DFT results

| compound | symmetry | case | expt. | theory | remark | maximum zone-center phonon frequency (no LO-TO splitting) [cm-1] |
|---|---|---|---|---|---|---|
| cubic BaSiF6 | Fm-3m | - | - | r2SCAN meta-GGA | without LO-TO splitting | 707 |
| monoclinic Sn2CaO5 | C2/c | - | - | DFT (PBEsol) | without LO-TO splitting | 757 |
| hexagonal InSbO2 | P6_3/mmc | - | - | DFT (PBEsol) | without LO-TO splitting | 509 |
| rhombohedral KCsH2 | R3m | - | - | DFT-LDA | without LO-TO splitting | 783 |
| monoclinic SnCdPbMgTe4 | P2/m | - | - | DFT (PBEsol) | without LO-TO splitting | 179 |
| alpha′-Ga2S3 | Cc | -0.5% uniaxial strain along [010] | unstrained Ga2S3 (Cc): highest zone-centre phonon = 411 cm⁻¹ (powder, infrared spectroscopy) | PET-OMat-S (machine-learned potential) | without LO-TO splitting | 388 |
| rhombohedral Ti2Ge5C7 | R3m | on the lattice of Ti2Si5C7 | - | PET-OMat-S+D3(BJ) (machine-learned potential) | without LO-TO splitting | 855 |
| orthorhombic Cd2BeO3 | Imm2 | - | - | DFT (PBEsol) | without LO-TO splitting | 749 |
| Pb2ZrTiO6 | Cm | -4.5% biaxial strain in the (010) plane | - | DFT (PBEsol) | without LO-TO splitting | 831 |
| orthorhombic SnSe2 | Pbcn | - | - | MACE-MPA-0 (machine-learned potential) | without LO-TO splitting | 152 |
| monoclinic Rb2SiF2Cl4 | C2/m | - | - | AM05 | without LO-TO splitting | 788 |
| cubic GaCoMn2 | F-43m | +3.6% biaxial strain in the (001) plane, other dimensions held | - | r2SCAN meta-GGA | without LO-TO splitting | 254 |